(11-20)-oriented ordered Ga0.5Al0.5Sb surface (R3m), 6.6 Å film by PBE => CBM depth below vacuum 4.66 eV
Pt2Sn2Se5S3, 2D sheet by PBE (remark: doubtful: the reference from which the result counts may be unsound) => CBM depth below vacuum 4.57 eV
BiSbTe3 (P2/m), 2D sheet, 2 layers by LDA => CBM depth below vacuum 4.58 eV
(100)-oriented AlIn2N3 surface (Cmc2_1), 10.2 Å film by HSE06@PBE => CBM depth below vacuum 4.12 eV
MoWS2Te2 (Cm), 2D sheet, 1 layer by PBE+D3(BJ) (remark: doubtful) => CBM depth below vacuum 4.62 eV
Ta3N5 (Cmcm), (010) surface, 10.2 Å film by RPBE => CBM depth below vacuum 4.63 eV
(010)-oriented B2NAs surface (C2/m), 6.5 Å film by r²SCAN+rVV10 => CBM depth below vacuum 4.87 eV
ordered Hf0.5Ti0.5O2, (100)-oriented film, about 8 Å thick by PBE => CBM depth below vacuum 3.78 eV
(010)-oriented Al2GaIn2As5 surface (Cm), 8.3 Å film by LDA => CBM depth below vacuum 4.13 eV
boron nitride (BN) (P-6m2), 2D sheet, 2 layers by r2SCAN (remark: doubtful) => CBM depth below vacuum 1.02 eV; vs experiment: BN (cubic, F-43m): electron affinity = -0.3 eV
NiClBr (R3m), 2D sheet, 1 layer by LDA (remark: doubtful) => CBM depth below vacuum 5.21 eV
(11-20)-oriented TiSi3C4 surface (P3m1), 7.8 Å film by HSE06 => CBM depth below vacuum 3.56 eV
(001)-oriented rutile-type zirconium oxide surface (P4_2/mnm), 8.1 Å film by HSE06@PBE => CBM depth below vacuum 1.42 eV; vs experiment: ZrO2 (phase not stated): electron affinity = 2.4 eV
HgZnTe2 (P3m1), (11-20) surface, 9.0 Å film by PBE => CBM depth below vacuum 4.05 eV
(010)-oriented Ga3AsSb2 surface (Imm2), 12.9 Å film by PBEsol+D3(BJ) => CBM depth below vacuum 4.13 eV
BiSb3Te6 (Pm), 2D sheet, 2 layers by HSE06 => CBM depth below vacuum 4.26 eV
(11-20)-oriented ordered Ga0.5Al0.5P surface (P3m1), 9.7 Å film by PBE0@PBE => CBM depth below vacuum 3.43 eV
Ga2TeSe (P3m1), sheet, 3 layers by r2SCAN (remark: doubtful) => CBM depth below vacuum 4.24 eV
keatite (silicon(IV) oxide), (001)-oriented surface, 9.1 Å film by WC => CBM depth below vacuum 4.61 eV; vs experiment: SiO2 (phase not stated): electron affinity = 0.9 eV
(010)-oriented SnPbS2 surface (Amm2), 6.2 Å film by r2SCAN => CBM depth below vacuum 3.93 eV
(001)-oriented wolframite-type scandium orthotantalate surface, 7.7 Å film by PBEsol => CBM depth below vacuum 3.54 eV
(0001)-oriented corundum-type indium sesquioxide surface, 9.8 Å film by PBE+D3(BJ) => CBM depth below vacuum 4.83 eV; vs experiment: In2O3 (Ia-3): electron affinity = 4.5 eV
tungsten(IV) sulfide (WS2) (P6_3/mmc), 2D sheet, 3 layers by rSCAN => CBM depth below vacuum 4.13 eV; vs experiment: WS2 (R3m): electron affinity = 3.62 eV (film, 1 layer, inverse photoemission with UPS)
(11-20)-oriented ordered Si0.5Ge0.25Sn0.25 surface (R3m), 4.1 Å film, hydrogen-capped by LDA => CBM depth below vacuum 3.11 eV